DFT results

PBE0@PBE predicts that BaSrZr2O6 [Amm2] has a theoretical band gap of 5.8 eV.
WC gives AuAg2In [Fm-3m] (at 3 GPa) a theoretical band gap of 0.0 eV.
PBEsol gives PtNi3 [Pmmm] (uniaxial strain ∥ [010]: +2.4%, transverse dimensions constant) a theoretical band gap of 0.0 eV.
PBE predicts that Mg3ZnS3Se [Pmm2] (-2% biaxial strain in the (001) plane) has a theoretical band gap of 2.6 eV.
PBE predicts that 2H-SiC has a theoretical band gap of 2.3 eV. In the lab, SiC (P63mc) shows a band gap of 3.2 eV (2H).
PBEsol predicts that Sc3InN4 [I4/mmm] has a theoretical band gap of 0.6 eV.
PBEsol predicts that PtCuAl3 [P-3m1] has a theoretical band gap of 0.0 eV.
WC predicts that Ag6ZnSi [Pmm2] (+0.75% (001) biaxial strain) has a theoretical band gap of 0.0 eV.
HSE06 predicts that Ga2TeSe [P-3m1] (-1.2% uniaxial strain along [0001]) has a theoretical band gap of 1.0 eV. As measured, GaTe0.5Se0.5 (alloy, monoclinic, C2/m) has a band gap of 1.8 eV (nanostructure, photoluminescence).
PBEsol gives HfTi4S3Se7 [P3m1] a theoretical band gap of 0.0 eV.
PBE predicts that ZrMoSi2 [Pmm2] (on the lattice of TiMoSi2) has a theoretical band gap of 0.0 eV.
r²SCAN+D3(BJ)-ATM predicts that Ga2NAs [R3m] has a theoretical band gap of 0.0 eV.
HSE06 predicts that GaSc3O6 [R3] has a theoretical band gap of 6.1 eV.
HSE06@PBE predicts that Mg3ZnO4 [Pmmm] has a theoretical band gap of 4.7 eV.
PBE0@PBE predicts that a two-dimensional crystal of Bi3SbSe6 has a theoretical band gap of 1.8 eV.
PBEsol gives CoFe4 [Fmmm] a theoretical band gap of 0.0 eV.
HSE06@PBE gives GeZr2O6 [C2] (+1% uniaxial strain along [001]) a theoretical band gap of 6.2 eV.
PBEsol predicts that Zr2TaNb2N5 [R3m] (-2.25% (0001) biaxial strain) has a theoretical band gap of 0.0 eV.
LDA gives Co2HfGa2 [I4/mmm] (+2% [001] uniaxial strain) a theoretical band gap of 0.0 eV.
LDA predicts that TiTaRuCu [P4mm] has a theoretical band gap of 0.0 eV.
r2SCAN predicts that ferberite (FeWO4) [P2/c] (+2% uniaxial strain along [001]) has a theoretical band gap of 0.0 eV.
r2SCAN gives ZrPt2NiGe4 [Pm] a theoretical band gap of 0.0 eV.
LDA predicts that PbSnOBr2 [Immm] has a theoretical band gap of 1.3 eV.
LDA predicts that AgGaO2 [R3m] has a theoretical band gap of 0.3 eV. Measurements on AgGaO2 (β, cristobalite type) find a band gap of 2.18 eV.